Calculated properties

r2SCAN predicts that Tl₂MoO₄ (No. 5) has a magnetic moment of 0.00 Bohr magnetons per atom.
r2SCAN+rVV10 gives Ga2TaN2 (P63/mmc) (remark: the magnetic order is undecided) a magnetic moment of 0.11 Bohr magnetons per atom.
Boltzmann equation in PET-MAD, on a structure that the potential relaxed and DFT didn't predicts that Na₂ZnNi₂O₆ (No. 12) (temperature: 300) has an off-diagonal fraction κOD/κL at 300 K (phonon Boltzmann transport, MLFF) of 4 %, a four-phonon scattering fraction for heat-carrying phonons at 300 K (BTE, MLIP) of 7 % and a phonon mean-free-path at a normalised accumulated thermal conductivity of 0.5 at 300 K (Peierls–Boltzmann equation, ML interatomic potential) of 28.9 nm.
r2SCAN+rVV10 predicts that La₂Os₂I (No. 194) has a maximum directional plasma frequency ωp,max of 2.56 eV and an ωp,mid/ωp,min of 1.9.
isotropic Eliashberg theory in PBEsol predicts that La2Cu2I (P-6m2) has a superconducting transition temperature from isotropic Eliashberg theory of 0.8 K.
r2SCAN predicts that VO2(ClO2) (C2) (remark: without LO-TO splitting) has a highest optical phonon frequency at Γ of 1044 cm-1.
r2SCAN+rVV10 predicts that alpha-SnS has a lowest optic-mode frequency ω_opt,min of 42 cm-1 and a maximum zone-center phonon frequency with LO-TO splitting of 292 cm-1.
r2SCAN predicts that LaRuSi₂P (No. 107) has a mean atomic volume of 17.9 Å^3/atom.
PBEsol gives Li4RhH4 (I4/m) a magnetic moment of 0.00 Bohr magnetons per atom.
Experiment gives ScAlCO (R-3m) a volume of 11.55 Å³/atom (293 K, diffraction). r2SCAN gives ScAlCO (No. 166) a mean atomic volume of 11.8 Å^3/atom.
Experimentally, InBr (Cmcm) has a smallest direct gap of 2.33 eV (2 K, polarised reflection). r2SCAN gives InBr (Fm-3m) a computed minimum direct band gap of 1.44 eV.
r2SCAN+rVV10 predicts that Zr₅Sb₃I (No. 193) has a magnetic moment of 0.00 Bohr magnetons per atom.